Hg3Ga2O6 (space group R-3c)
functional: GGA-PBEsol
volume: 17.1 A^3/atom

tetragonal MnLaGe (space group P4/nmm), +1% uniaxial strain along [001]
functional: r2SCAN meta-GGA
remark: doubtful: it relaxed to a cell whose proportions differ from the given one's by over 8%
volume: 23.2 A^3/atom

monoclinic Ta2O5 (space group C2/m), -1.2% uniaxial strain along [100]
functional: r2SCAN meta-GGA
volume: 17.3 A^3/atom
experiment: unstrained Ta2O5 (Pmmm): volume = 12.73 Å³/atom (diffraction)

ThSi2-type YSi2, +1.2% biaxial strain in the (001) plane
functional: r2SCAN meta-GGA
volume: 19.3 A^3/atom
experiment: unstrained YSi2 (P6/mmm): volume = 17.71 Å³/atom (diffraction)

triclinic Al12NiCo (space group P-1), +2.4% uniaxial strain along [001]
functional: r2SCAN meta-GGA
volume: 15.2 A^3/atom

tetragonal AuRbCs4O2S (space group P4/mmm)
functional: HSE06 hybrid DFT
volume: 36.1 A^3/atom

CaLaYCu6 (space group P6/mmm)
functional: r2SCAN meta-GGA
volume: 19.3 A^3/atom

triclinic Al12PtNi (space group P-1)
functional: PET-MAD-S 1.6 (machine-learned potential)
volume: 15.0 A^3/atom